Comparing methods with experiment: Debye temperature

Pd17Se15 (Pm-3m). Calculations give 258 K with r2SCAN. Measurements give 234 K (calorimetric) and 233.3 K (cubic Pm-3m, ceramic, calorimetric, low-temperature heat capacity).

FeSiO3 (Pbca). Calculations give 549 K with r2SCAN+U. In the lab it is 540 K (single crystal, from elastic constants, mean sound speed from measured single-crystal elastic constants).

xenotime-type LuPO4. Calculations give 477.6 K with PET-OMAD-S (machine-learned potential), 490.7 K with PBEsol and 512.8 K with r2SCAN. Measurements give 495 K (as a Hill average, from the elastic constants) and 495.1 K (single crystal, from elastic constants).

CaCu5-type ThNi5. Calculations give 360 K with r2SCAN and 354.5 K with PET-OMat-S (machine-learned potential). Measurements give 365.5 K (Haucke compound, polycrystal, calorimetric, low-temperature calorimetry).